Q: What does r2SCAN+U give for monoclinic Li5Fe3(PO4)4 (space group P2_1/c)?
A: The crystallographic density D_x is 3.34 g/cm^3 and the decomposition energy ΔE_d (compound minus competing phases) is 22 meV atom⁻¹.

Q: What does r2SCAN+rVV10 give for orthorhombic SnSb2Se3S (space group Pnma)?
A: The formation energy per atom is -0.33 eV atom⁻¹.

Q: What does HSE06 give for trigonal palladium(II) metaarsenate (space group P-31m)?
A: The highest magnetic moment on any atom is 1.44 Bohr magnetons, the spontaneous magnetization is 0.00 T and the energetic preference for ferromagnetism over the lowest-lying alternative ordering is -29 meV per magnetic atom.
When it is measured, the ordered moment is 1.92 μB (for Pd, 5 K, neutron powder diffraction).

Q: What does r²SCAN give for tetragonal CaLaCo2N2 (space group P-4m2)?
A: The total magnetic moment per atom is 0.00 μB/atom.

Q: What does r²SCAN give for monoclinic Mg2ZrO3 (space group P2_1/m)?
A: The crystallographic density D_x is 4.88 g/cm^3, the decomposition energy ΔE_d (compound minus competing phases) is 47 meV atom⁻¹, the atomisation energy per atom is 5.84 eV atom⁻¹ and the DOS at the Fermi level is 0.07 per eV per atom.

Q: What does r2SCAN+rVV10 give for orthorhombic CsCuTe3Se (space group P2_12_12_1)?
A: The crystallographic density D_x is 5.48 g/cm^3, the decomposition energy ΔE_d (compound minus competing phases) is 27 meV atom⁻¹ and the atomisation energy per atom is 2.97 eV atom⁻¹.

Q: What does PBEsol give for the (212) surface of monoclinic Fe7Co3Al10 (space group P2/m)?
A: The WF is 4.73 eV.

Task: estimate the r2SCAN+U result for tetragonal copper(II) gallate (space group I4_1/amd).
Answer: K_0 188 GPa

Q: What does HSE06 give for trigonal Na2Bi3Sc2TiOs3O18 (space group P3)?
A: The total magnetic moment per atom is 0.00 μB/atom.

Q: What does r2SCAN+rVV10 give for triclinic Mg2MoSe3 (space group P-1)?
A: The formation energy per atom is -1.10 eV atom⁻¹.

Q: What does r2SCAN+rVV10 give for Cu4CrSe5 (space group P2/m)?
A: The formation energy per atom is -0.35 eV atom⁻¹.

Task: estimate the PBEsol result for the (211) surface of tetragonal Nb2V4InSn (space group P4/mmm).
Answer: WF 3.98 eV

Q: What does r2SCAN+U give for triclinic MgSc2O4 (space group P-1)?
A: The calculated energy band gap is 4.70 eV.

Q: What does r²SCAN give for tetragonal Rb2K4CdP2Te (space group P4/mmm)?
A: The calculated energy band gap is 1.02 eV.

Q: What does r²SCAN give for monoclinic Zn3Be2SiP2Se4 (space group Cm)?
A: The atomic volume is 19.7 Å3/atom.

Q: What does r2SCAN+U give for orthorhombic YPtCrO5 (space group Pmn2_1)?
A: The formation energy per atom is -2.29 eV atom⁻¹.

Task: estimate the r2SCAN+rVV10 result for InGe2As (space group I-42d).
Answer: formation energy per atom 0.05 eV atom⁻¹

Q: What does r2SCAN+DMFT at 600 K with a fixed double counting give for tetragonal La4NiTi2N7 (space group I4mm)?
A: The magnetic-ion PDOS normalized to the total DOS at the poorer DMFT gap edge (0 when the gap is absent or determined by a wide band) is 0.00 %.

Task: estimate the r²SCAN result for tetragonal In7Si2 (space group P4/mmm).
Answer: atomic volume 24.3 Å3/atom

Q: What does r²SCAN give for monoclinic ordered CaFeAs1.5P0.5 (space group Pm)?
A: The highest magnetic moment on any atom is 2.70 Bohr magnetons, the spontaneous magnetization is 0.00 T, the absolute DOS spin polarization at E_F is 0.00 % and the energetic preference for ferromagnetism over the lowest-lying alternative ordering is -267 meV per magnetic atom.

Q: What does r²SCAN give for orthorhombic Ca3IrO5 (space group Pnma)?
A: The calculated energy band gap is 0.30 eV.

Q: What does r2SCAN+U give for monoclinic CuMgFeO3 (space group Cc)?
A: The atomic volume is 12.0 Å3/atom.

Q: What does r²SCAN give for the (10-11) surface of hexagonal Ca5Cr3O13 (space group P6_3/m)?
A: The surface energy σ is 0.64 J/m^2.

Task: estimate the r2SCAN+rVV10 result for CdZn2TeSe2 (space group Cmc21).
Answer: K_0 58 GPa